Computed values

When cubic LAO [Pm-3m] (uniaxially strained by -1.6% along [111]) is calculated with DFT (r2SCAN), the elastic strain energy is 3.757 meV/atom and the axial stress under uniaxial loading (tensile positive) is -6.701 GPa.
We ran DFT (PBEsol) on HfSnS4 [Pmmn] and found that its volumetric mass density is 4.987 g/cm3, its nearest-neighbor distance averaged over all atoms is 2.466 angstrom, its lattice constant a is 3.636 angstrom, its cell length b is 4.941 angstrom, its lattice constant c is 15.77 angstrom and its average distance from the Sn site to its 4 nearest neighbors is 2.507 angstrom.
When YTaO4 (phase not stated) is measured, the density is 7.5 g/cm³ (Nb-activated phosphor). When yttrium tantalate [I-4m2] is calculated with DFT (r2SCAN), the lattice constant a is 3.994 angstrom, the lattice constant c is 11.10 angstrom, the volumetric mass density is 6.266 g/cm3, the nearest-neighbor distance averaged over all atoms is 2.015 angstrom, the shortest Y–neighbor distance in the first coordination shell is 2.153 angstrom and the longest Y–neighbour distance in the first coordination sphere is 2.153 angstrom.
As measured, unstrained RuSi0.5Ge0.5 (alloy, P213) has a band gap of 0.2 eV (electrical transport). When Ru2GeSi [P4/mmm] (+1% biaxial strain in the (110) plane) is calculated with DFT (PBE), the calculated band gap is 0.00 eV.
When ordered Ba0.5Sr0.5NbO3 [P4/mmm] is calculated with DFT (PBE), the bulk elastic modulus is 172 GPa.
As measured, Y3TaO7 (C2221) has a = 7.424, b = 10.476, c = 7.452 Å (diffraction, on the paper's own axes). We ran DFT (PBEsol) on weberite-type Y3TaO7 [C222_1] and found that its lattice constant a is 7.465 angstrom, its cell length b is 10.44 angstrom, its lattice constant c is 7.398 angstrom, its volumetric mass density is 6.448 g/cm3 and its nearest-neighbor distance averaged over all atoms is 2.088 angstrom.
When FeLi3 [Pm-3m] is calculated with DFT (r2SCAN), the electronic DOS in a window of about ±0.2 eV centered on the Fermi energy is 0.489 states/eV per atom, the mean carrier speed at the Fermi energy is 4.467 10⁵ m/s, the spin polarization ratio near the Fermi energy is -39.87 % and the largest atomic spin magnetic moment is 3.179 μ_B.
We ran DFT-LDA on MnNi2Ge [Fm-3m] (at the lattice parameters of MnNi2Sb) and found that its electronic DOS in a window of about ±0.2 eV centered on the Fermi energy is 0.660 states/eV per atom, its mean carrier speed at the Fermi energy is 4.220 10⁵ m/s, its spin polarization ratio near the Fermi energy is -20.71 % and its largest atomic spin magnetic moment is 3.813 μ_B.
When ZnS (P63mc) is measured, the band gap is 3.91 eV (2H, 2 K, gap at Gamma). When wurtzite ZnS [P63mc] (started as wurtzite) is calculated with DFT-LDA, the calculated lowest direct band-gap energy E_dir is 1.819 eV.
We ran SevenNet-0 (machine-learned potential) on Ca4HfO6 [R-3c] and found that its formation enthalpy is -3.08 eV per atom.
In experiments on SiO2 (P3221), the volume is 12.58 Å³/atom (298 K, diffraction). We ran Tersoff (force field) on silica [I-4] and found that its cell volume per atom is 16.7 Å³ per atom.
We ran MACE-MPA-0+D3(BJ) (machine-learned potential) on In3Al3AsSb5 [Pmm2] (remark: without LO-TO splitting) and found that its highest-frequency Γ mode without LO–TO splitting is 306 1/cm.
When Zr4Nb2N3 [C2/m] is calculated with DFT (PBE), the calculated band gap is 0.00 eV.
When hcp cobalt [P6_3/mmc] (pressurized to 5 GPa) is calculated with MEAM (force field) (remark: without LO-TO splitting), the highest-frequency Γ mode without LO–TO splitting is 284 1/cm.
We ran PBE0 on ordered Sc0.5Al0.5N [P4/mmm] (pressurized to 9 GPa) and found that its calculated band gap is 2.48 eV.
We ran SCAN on a two-dimensional crystal of hafnium ditelluride (both in-plane lattice constants changed by +3%) and found that its lowest zone-center optical phonon frequency (negative if imaginary) is 80.48 1/cm.